compound	symmetry	system	method	remark	result	measured
plutonium monosilicide (PuSi)	F-43m	-	HISS	not the ground state; doubtful	computed E_gap 0.23 eV	-
Y3Pd2Zn4	C2/m	-	DFT (PBEsol)	-	E_f -0.59 eV atom⁻¹	-
Ba5YN6	C2/m	-	DFT-LDA	-	electronic density of states near the Fermi level (within about 0.4 eV) 1.179 states/eV per atom	-
HfNb2N	P4/nmm	-	HSE12s+SOC	-	volume 15.0 Å³/atom	-
AgCu6In	P-6m2	-	DFT (PBEsol)	doubtful	electronic density of states near the Fermi level (within about 0.2 eV) 0.219 states/eV per atom	-
KTlBiH	P3m1	-	vdW-DF2	-	volume 33.8 Å³/atom	-
HfZrO4	Cmmm	-	MACE-MPA-0+D3(BJ) (machine-learned potential)	-	volume 12.9 Å³/atom	-
HfCoNiSi3	R3m	+1.5% biaxial strain in the (0001) plane, other dimensions held	HSE06 hybrid DFT	-	electronic density of states near the Fermi level (within about 0.2 eV) 0.240 states/eV per atom	-
bismuth monophosphide (BiP)	R-3m	at 0.5 GPa	DFT (PBEsol)	-	electronic density of states near the Fermi level (within about 0.2 eV) 0.117 states/eV per atom; ΔH relative to C2/m 59.66 meV/atom	-
YIrInGa4	P4/mmm	-	SevenNet-l3i5 (machine-learned potential)	-	Hill shear modulus 26.18 GPa; isotropic Young's modulus in the Voigt–Reuss–Hill (VRH) scheme 71.93 GPa; elastic constant C11 144.9 GPa; elastic constant C12 57.36 GPa; elastic constant C13 78.43 GPa; elastic constant C33 137.3 GPa	-
MgMnSe2	P-4m2	+2% biaxial strain in the (001) plane	LDA (VWN)	-	maximum local spin moment 4.201 μ_B	-
Sr3GeO	Pnma	+1.2% uniaxial strain along [010]	r2SCAN meta-GGA	-	strain energy E_s 0.955 meV/atom; σ_uniaxial (tensile > 0) 1.039 GPa	-
MnPd2Co3	C2/m	-	r²SCAN+rVV10	-	magnetic moment per atom 1.73 μ_B/atom	-
HfTiMo2Si4	Pmm2	at 6 GPa	r²SCAN+rVV10	-	electronic density of states near the Fermi level (within about 0.2 eV) 0.401 states/eV per atom	-
Nb5MoCo4	P4/mmm	-	MACE-MPA-0 (machine-learned potential)	-	Hill shear modulus 38.79 GPa; isotropic Young's modulus in the Voigt–Reuss–Hill (VRH) scheme 109.3 GPa; elastic constant C11 272.9 GPa; elastic constant C12 237.3 GPa; elastic constant C13 148.2 GPa; elastic constant C33 236.4 GPa	-
C14H8Se2	P2_1/c	at 6 GPa	r²SCAN+D3(BJ)	-	volume 9.1 Å³/atom	C14H8Se2 (P21/c) at ambient pressure: volume 12.07 Å³/atom (298 K, diffraction)
NbSTe	Imma	-	DFT (PBEsol)	-	volume 21.8 Å³/atom	-
indium(II) selenide (InSe)	-	two-dimensional crystal, +1.6% uniaxial strain along a shortest lattice vector	DFT (PBEsol)	-	valence band maximum below the vacuum level 5.97 eV	-
Rh5Fe	P4/mmm	-	r2SCAN meta-GGA	-	electronic density of states near the Fermi level (within about 0.4 eV) 1.207 states/eV per atom; maximum local spin moment 3.092 μ_B	-
Lu2Fe2O3Se2	I4/mmm	-	r2SCAN meta-GGA	doubtful	volume 15.6 Å³/atom	-
titanium monoboride (TiB)	Pnma	-	DFT (PBEsol)	-	B_0 219 GPa	-
Ba2TlPCl2	P-6m2	-1.5% uniaxial strain along [1-100]	rev-vdW-DF2	-	volume 35.0 Å³/atom	-
iron digermanide (FeGe2)	P4/mmm	spins alternating (110) planes	r2SCAN meta-GGA	-	computed E_gap 0.00 eV	FeGe2 (I4/mcm): band gap 0 eV (metallic, no gap)
kesterite copper zinc tin selenide	-	+0.75% biaxial strain in the (110) plane	DFT (PBEsol)	-	strain energy E_s 0.824 meV/atom; half-trace of the in-plane stress tensor (compression negative) 0.831 GPa	-
Ga5Al3Te3Se5	P3m1	at 2 GPa	r²SCAN+D3(BJ)	doubtful: two programs disagree under rev-vdW-DF2	m_h* (harmonic average over directions) 0.307 m₀	-
D022 VPt3	I4/mmm	-	r2SCAN meta-GGA	-	cell length a 3.861 Å; lattice parameter c 7.905 Å; mass density 17.93 g/cc; average distance from each atom to its closest neighbor 2.730 Å	a = 3.846, c = 7.796 Å
Ti2BiSb3	Fmm2	+1% biaxial strain in the (001) plane	GAM	-	electronic density of states near the Fermi level (within about 0.2 eV) 0.466 states/eV per atom; strain energy E_s 1.379 meV/atom; half-trace of the in-plane stress tensor (compression negative) 1.659 GPa	-
C5H4N2O3Se2	P-1	at 1.5 GPa	HSE06+D3	-	volume 11.0 Å³/atom	-
Y3AuZn2Al3	P-62m	-	SevenNet-l3i5 (machine-learned potential)	without LO-TO splitting	highest phonon wavenumber at q = 0 (without LO–TO splitting) 245 cm-1	-
SrC6	Pm-3m	-	r2SCAN meta-GGA	-	E_f 1.93 eV atom⁻¹	-
TiTaRe3	Fmm2	at 20 GPa	PET-OMat-S (machine-learned potential)	-	volume 14.7 Å³/atom	-
BaAg2ZnSi	Imm2	-	HISS	-	computed E_gap 0.00 eV	-